DFT results

Calculations on lithium hexafluorophosphate [R-3, #148] with HSE06@PBE yield a calculated widest gap near the Fermi level of 10.83 eV and a calculated gap between filled and empty levels of 10.83 eV. Calculations on TiMoSeTe3 [P3m1] with PBE0 yield a calculated widest gap near the Fermi level of 1.063 eV and a calculated gap between filled and empty levels of 1.063 eV. Calculations on Hf substituting for Nb (HfNb) in K2NbSbO6 [Fm-3m, #225] (1 in 4) with DFT-PBE yield a calculated widest gap near the Fermi level of 1.898 eV and a calculated gap between filled and empty levels of 0.000 eV. With PBE0, we obtain for Ni substituting for Li (NiLi) (site 2 of 3) in Li6O2ClBr [P4/mmm, #123] (1 in 18) (remark: doubtful) a calculated widest gap near the Fermi level of 4.035 eV. Calculations on a neutral Al vacancy defect (VAl) (site 2 of 4) in Al4TeSeS2 [P3m1, #156] (32-atom cell) with DFT-HSE06 yield a calculated widest gap near the Fermi level of 0.811 eV, a calculated gap between filled and empty levels of 0.000 eV and a largest spin moment on one atom of 0.098 μB. Calculations on LuAl3O6 [R3, #146] with DFT-HSE06 yield a calculated widest gap near the Fermi level of 6.950 eV and a calculated gap between filled and empty levels of 6.950 eV. Calculations on Bi substituting for Sn (BiSn) in SnGeBr2I2 [P2/m, #10] (1 in 4) with vdW-DF-C09 yield a calculated widest gap near the Fermi level of 1.362 eV and a calculated gap between filled and empty levels of 0.000 eV. With HSE06@PBE, we obtain for a neutral Ge vacancy in GeSiN2O [Cm] (under -2.25% of biaxial strain in the (100) plane (on the ordered crystal's own axes), 30-atom cell) a calculated widest gap near the Fermi level of 2.285 eV, a calculated gap between filled and empty levels of 1.690 eV, a net spin moment of the cell of 4 μB and a largest spin moment on one atom of 0.355 μB. With DFT-HSE06, we obtain for In substituting for Zn (InZn) (site 3 of 3) in Zn6Te5Se [P31m, #157] (5.56% In) (remark: doubtful: the k-mesh, or the interpolation on it, may be too coarse) a calculated widest gap near the Fermi level of 1.430 eV, a net spin moment of the cell of 1 μB and a largest spin moment on one atom of 0.192 μB. Calculations on Nb substituting for Mo (NbMo) in WMoS2Te2 [P-6m2, #187] (1 in 4) with PBE+D3(BJ) yield a calculated widest gap near the Fermi level of 0.378 eV and a calculated gap between filled and empty levels of 0.000 eV. Calculations on a neutral Al vacancy (6-fold site) in YSc2Al3N6 [Cm] (24-atom cell) with DFT-HSE06 (remark: doubtful) yield a calculated widest gap near the Fermi level of 1.410 eV. Experiment gives undoped BN (hexagonal, P63/mmc) a band gap of 6.0 eV (direct). With DFT-HSE06, we obtain for Hg substituting for B (HgB) in w-boron nitride (1 in 18) a calculated widest gap near the Fermi level of 4.992 eV, a calculated gap between filled and empty levels of 0.000 eV, a net spin moment of the cell of 1 μB and a largest spin moment on one atom of 0.173 μB. With r²SCAN+D3(BJ), we obtain for C substituting for N (site 5 of 6) in GaAlN2 [P3m1] (16.7% C) (remark: doubtful) a calculated widest gap near the Fermi level of 1.507 eV. Calculations on a neutral Al vacancy defect (VAl) (site 3 of 5) in GaAl5P6 [P3m1, #156] (36-atom cell) with HSE03 (remark: doubtful: the moment doesn't fit the electron count, so bands are partly filled on this k-mesh) yield a calculated widest gap near the Fermi level of 1.361 eV, a calculated gap between filled and empty levels of 0.000 eV, a net spin moment of the cell of 2 μB and a largest spin moment on one atom of 0.291 μB. With vdW-DF, we obtain for InGa3Se4 [P3m1] a calculated widest gap near the Fermi level of 0.669 eV and a calculated gap between filled and empty levels of 0.669 eV. With DFT-PBE, we obtain for SiGeO4 [Cmmm] a calculated widest gap near the Fermi level of 2.697 eV and a calculated gap between filled and empty levels of 2.697 eV. With DFT-PBE, we obtain for MgPb3O4 [P4mm, #99] a calculated widest gap near the Fermi level of 1.733 eV and a calculated gap between filled and empty levels of 1.733 eV. As measured, undoped Cd0.8Zn0.2Te (alloy, F-43m) has a band gap of 1.57 eV (300 K, optical transmission cut-on). Calculations on a neutral Te vacancy defect (VTe) (site 2 of 5) in ordered Cd0.8Zn0.2Te [Cm, #8] (30-atom cell) with HSE06@PBE yield a calculated widest gap near the Fermi level of 1.355 eV and a calculated gap between filled and empty levels of 1.355 eV. With DFT-PBE, we obtain for a neutral Si self-interstitial (Si_{i}) in disilicon dinitride oxide [Cmc21, #36] (30-atom cell) a calculated widest gap near the Fermi level of 2.336 eV and a calculated gap between filled and empty levels of 2.336 eV. Calculations on neutral antisite Nb on the Ta sublattice (NbTa) in Ag2TaNbO6 [R-3, #148] (40-atom cell) with HSE06@PBE yield a calculated widest gap near the Fermi level of 3.318 eV and a calculated gap between filled and empty levels of 3.318 eV. With PBE+D3(BJ), we obtain for Mg2Br3I [P3m1] a calculated widest gap near the Fermi level of 3.028 eV and a calculated gap between filled and empty levels of 3.028 eV. Calculations on a neutral S-on-Se antisite (site 1 of 2) in Zn3SSe2 [P63mc] (36-atom cell) with DFT-PBE yield a calculated widest gap near the Fermi level of 1.292 eV and a calculated gap between filled and empty levels of 1.292 eV. With DFT (LDA), we obtain for a neutral Se self-interstitial (Se_{i}) in aluminium monoselenide [C2/m, #12] (36-atom cell) a calculated widest gap near the Fermi level of 1.553 eV and a calculated gap between filled and empty levels of 1.553 eV. With DFT-PBEsol, we obtain for Al substituting for Mg (AlMg) (site 1 of 2) in ordered Mg0.75Zn0.25O [Cmmm, #65] (1 in 18) a calculated widest gap near the Fermi level of 3.124 eV and a calculated gap between filled and empty levels of 0.000 eV.